{"compound": "intermetallic Fe3Sn", "space_group": "Pm-3m, no. 221", "system": "on the lattice of Fe3Ga", "experimental value": "Fe3Sn (P63/mmc): net moment = 1.7 μB/atom (at 2 K, by SQUID magnetometry, on a single crystal)", "method": "PBEsol", "net moment [μB/atom]": 1.5}
{"compound": "ZnSO4", "space_group": "F-43m, no. 216", "method": "WC", "calculated smallest direct gap [eV]": 4.490}